First-principles data

Eu2O3 (space group C2/m) was studied in r2SCAN meta-GGA, where its atomic volume equals 14.6 Å³ per atom. In the lab, Eu2O3 (Ia-3) shows a volume of 16.05 Å³/atom (diffraction).

TlFeF4 (space group C2/c) was studied in r2SCAN+U shifted to the HSE06 gap, where its static index of refraction (electronic only) equals 1.77, its high-frequency dielectric constant ε$_∞$ equals 3.15, its n at 589 nm equals 1.82, its optical birefringence (λ → ∞) equals 0.021, its Δn(589 nm) equals 0.025 and its ν$_d$ equals 24.

Within r2SCAN+U+rVV10, trigonal RbBiNiBr$_6$ (space group No. 149) is found to have a local magnetic moment on Ni of 1.66 μB and a local magnetic moment on Br of 0.04 μB.

K2NaAlF6 (space group Fm-3m) was studied in r2SCAN meta-GGA, where its m$_e$* equals 0.54 mₑ.

orthorhombic Li$_2$MnS$_2$ (space group No. 72) was studied in r2SCAN shifted to the HSE06 gap, where its refractive index along the a axis at 589 nm equals 2.27, its n (E ∥ b, λ = 589 nm) equals 2.13 and its c-axis refractive index at 589 nm equals 2.37.

Within HSE06 hybrid DFT, monoclinic Rb$_4$AgAuAs$_2$ (space group No. 12) is found to have a theoretical E$_g$ of 1.68 eV.

Within r2SCAN meta-GGA, orthorhombic MgAlCrS$_4$ (space group No. 74) is found to have a shear modulus G of 38.6 GPa, a Young's modulus of 101 GPa, a Poisson's ratio of 0.31, a mass per unit volume of 2.92 g/cm³, a B of 87.6 GPa and a universal anisotropy index (5G_V/G$_R$ + K$_V$/K$_R$ − 6) of 0.97.

hexagonal Y$_3$Mg$_3$PdPt$_2$ (space group No. 189) was studied in r2SCAN meta-GGA, where its main component V$_{zz}$ of the EFG tensor at Pd equals 3.27 ×10²¹ V/m², its EFG asymmetry parameter η at the Pd site equals 0.00, its magnitude of e²qQ/h at the Pd site equals 52.3 MHz and its highest ν$_{NQR}$(Pd) equals 15.7 MHz.

Within r2SCAN meta-GGA, orthorhombic MgGaAl$_4$ (space group No. 65) is found to have a shear modulus G of 33.1 GPa, a Young's modulus of 86.4 GPa, a Poisson's ratio of 0.31, a mass per unit volume of 3.31 g/cm³, a B of 73.3 GPa and a universal anisotropy index (5G_V/G$_R$ + K$_V$/K$_R$ − 6) of 0.28.

Within r2SCAN meta-GGA, cubic V$_2$Ni$_{21}$B$_6$ (space group No. 225) is found to have an atomic volume of 9.5 Å³ per atom.

K2UO2I4 (space group C2/m) was studied in r2SCAN+rVV10, where its atomic volume equals 34.5 Å³ per atom.

Within r2SCAN meta-GGA, tetragonal Sr$_2$Rh$_4$Sn$_3$Sb (space group No. 115) is found to have a Rh 4d orbital occupancy per atom of 8.6, a rhodium 4d band centre (filled states only, Fermi level at zero) of -2.42 eV, a Sn 5s orbital occupancy per atom of 1.5, a tin 5s band centre (filled states only, Fermi level at zero) of -7.85 eV, a Sn 5p orbital occupancy per atom of 2.8 and a tin 5p band centre (filled states only, Fermi level at zero) of -3.05 eV.

Within r2SCAN+U+rVV10, monoclinic C$_4$H$_8$CrO$_5$ (space group No. 15) is found to have an enthalpy of formation of -0.86 eV atom⁻¹.

Within r2SCAN meta-GGA, rhombohedral BaRhPt$_2$In$_4$ (space group No. 166) is found to have a Fermi-level DOS projected onto Ba 5d orbitals (per eV per Ba atom) of 0.44, a Fermi-level DOS projected onto Rh 4d orbitals (per eV per Rh atom) of 0.66, a Fermi-level DOS projected onto Pt 5d orbitals (per eV per Pt atom) of 0.32, a Fermi-level DOS projected onto In 5s orbitals (per eV per In atom) of 0.082 and a Fermi-level DOS projected onto In 5p orbitals (per eV per In atom) of 0.36.

Within r2SCAN shifted to the HSE06 gap, stannite copper manganese tin sulfide is found to have a n$_o$(589 nm) of 2.89 and a c-axis refractive index at 589 nm of 3.10.

Cs2PuBr6 (space group Fm-3m) was studied in r2SCAN+U, where its average Bader volume per Cs atom equals 40.6 Å^3, its average Bader volume per Pu atom equals 18.9 Å^3 and its average Bader volume per Br atom equals 41.1 Å^3.

Within r2SCAN meta-GGA, triclinic Ni$_3$RhPd (space group No. 2) is found to have an elastic tensor component C$_{11}$ of 353 GPa, an elastic tensor component C$_{12}$ of 136 GPa, an elastic tensor component C$_{13}$ of 153 GPa, an elastic tensor component C$_{22}$ of 358 GPa, an elastic tensor component C$_{23}$ of 137 GPa and an elastic tensor component C$_{33}$ of 349 GPa.

Within r2SCAN meta-GGA, tetragonal Pt$_5$GeSb (space group No. 123) (remark: metallic, and in good metals electrons carry most of the heat) is found to have a Pugh ratio (K/G) of 8.26, a v$_l$ of 3.76 km s⁻¹, a shear-wave speed c$_s$ of 1.21 km s⁻¹, an average speed of sound of 1.38 km s⁻¹, a Debye temperature of 161 K and a minimum lattice thermal conductivity of 0.53 W/(m·K).

hexagonal Sc$_3$Ru$_3$As$_2$P (space group No. 189) was studied in r2SCAN meta-GGA, where its theoretical E$_g$ equals 0.00 eV.

tetragonal BaTiNiAs$_2$ (space group No. 119) was studied in r2SCAN with spin–orbit coupling, where its r²SCAN energy gap with spin-orbit interaction equals 0.08 eV.

orthorhombic Ce$_2$Si$_7$ (space group No. 65) was studied in r2SCAN meta-GGA, where its color coordinate L* equals 84, its a* value equals 1, its b* equals 1 and its chroma C* equals 1.

triclinic CuMg$_2$TeO$_6$ (space group No. 1) was studied in r2SCAN+U, where its energy above the hull (EAH) equals 39 meV per atom, its mass per unit volume equals 5.22 g/cm³ and its E$_{form}$ (SOC) equals -1.895 eV atom⁻¹.

monoclinic manganese tris(metaphosphate) (space group No. 9) was studied in r2SCAN+U, where its elastic tensor component C$_{11}$ equals 138 GPa, its elastic tensor component C$_{12}$ equals 26.0 GPa, its elastic tensor component C$_{13}$ equals 13.4 GPa, its elastic tensor component C$_{22}$ equals 116 GPa, its elastic tensor component C$_{23}$ equals 37.2 GPa and its elastic tensor component C$_{33}$ equals 81.7 GPa.

Within r2SCAN+U, tetragonal Mg$_{30}$NiCoO$_{32}$ (space group No. 123) is found to have a shortest Mg–O bond length of 2.08 Å, a shortest Ni–O bond length of 2.11 Å and a shortest Co–O bond length of 2.13 Å.